r2SCAN+D3(BJ) predicts that Y2Ga2AlN5 in R3m has a cell volume per atom of 13.6 A^3/atom. PBEsol predicts that CuAg8 in I4/mmm has a cell volume per atom of 16.1 A^3/atom. Experiment gives unstrained Ag (P63/mmc) a volume of 18.04 Å³/atom (diffraction). TM predicts that 4H-Ag in P63/mmc (-1.2% uniaxial strain along [11-20]) has a cell volume per atom of 16.7 A^3/atom. r2SCAN predicts that Y2IrSi in Amm2 has a cell volume per atom of 22.0 A^3/atom. As measured, AlN (P63mc) has a volume of 10.43 Å³/atom (diffraction). PET-OMAD-S (machine-learned potential) gives AlN a cell volume per atom of 10.5 A^3/atom. MACE-MPA-0 (machine-learned potential) gives Mo4W3Al in Pmmm a cell volume per atom of 15.7 A^3/atom. Experiment gives unstrained Ru2Ge3 (P-4c2) a volume of 14.76 Å³/atom (diffraction). r2SCAN gives Ru2Ge3 in P-4c2 (-1.5% equibiaxial strain in (001)) a cell volume per atom of 15.0 A^3/atom. SevenNet-0+D3(BJ) (machine-learned potential) gives GaAl2BP4 in P3m1 (+1% equibiaxial strain in (0001)) a cell volume per atom of 18.0 A^3/atom. HSE03 predicts that V5Zn in Cmmm has a cell volume per atom of 13.3 A^3/atom. When GaNbO4 (C2) is measured, the volume is 12.59 Å³/atom (diffraction). PBEsol gives GaNbO4 in C2/m a cell volume per atom of 12.4 A^3/atom. In the lab, B (R-3m) shows a volume of 7.32 Å³/atom (diffraction). LDA predicts that α-B in R-3m has a cell volume per atom of 7.0 A^3/atom. PBEsol predicts that Cd3Sn2SeTe4 in I4mm has a cell volume per atom of 27.7 A^3/atom. PBEsol gives Ca5TeSe4 in Immm (at 1 GPa) a cell volume per atom of 25.9 A^3/atom. PBEsol predicts that ordered Mg0.5Zn0.5Sc2O4 in R3m has a cell volume per atom of 11.7 A^3/atom. HSEsol+SOC gives ScSbGa2O6 in Pcc2 a cell volume per atom of 12.3 A^3/atom. PET-OMAD-S+D3(BJ) (machine-learned potential) predicts that BeTe in F-43m (+0.5% equibiaxial strain in (111)) has a cell volume per atom of 21.5 A^3/atom.